DFT results

## tetragonal stannic oxide (P42/nmc), with the lattice vectors of ZrO2
GW (G₀W₀@LDA) results
theoretical band gap: 2.07 eV
observed: unstrained SnO2 (P42/mnm): band gap = 3.6 eV (bulk)

## Ga2AsCl (P-6m2)
vdW-DF-C09 results
density of states within about 0.2 eV of the Fermi level: 0.230 states/eV per atom

## Mn2PtNi9 (P4/mmm)
DFT-PBE results
volume: 11.7 Å³/atom

## orthorhombic BaNi2Si2O7 (Cmcm)
PBE+U results
largest spin moment on one atom: 1.800 μB

## W2MoGeSi5 (Cm)
rev-vdW-DF2 results
density of states within about 0.2 eV of the Fermi level: 0.097 states/eV per atom

## rhombohedral zinc silicon nitride (R-3m), (0001) in-plane biaxial strain of -3%
HSE06@PBE results
theoretical band gap: 3.88 eV

## orthorhombic barium dioxide (Pnma)
PET-MAD-S 1.6 (machine-learned potential) results
volume: 16.6 Å³/atom
observed: BaO2 (I4/mmm): volume = 16.52 Å³/atom (diffraction)

## β-H2CdO2
GW (G₀W₀@PBE) results
theoretical smallest direct gap: 3.990 eV

## tetragonal Fe2PtPd (P4/mmm), (100) in-plane biaxial strain of -3%
optB86b-vdW results
magnetic moment: 1.61 μB/atom

## D0a TaNi3
EAM (force field) results
volume: 11.9 Å³/atom
observed: volume = 12.34 Å³/atom (diffraction)

## trigonal ordered Sc0.5In0.5N (P-3m1), -1.2% [0001] uniaxial strain
DFT-PBE results
energy relative to the unstrained cell: 1.872 meV/atom
uniaxial stress, positive in tension: -3.885 GPa

## orthorhombic Sc2Pt3Si2 (Pbam)
DFT-r2SCAN results
theoretical band gap: 0.00 eV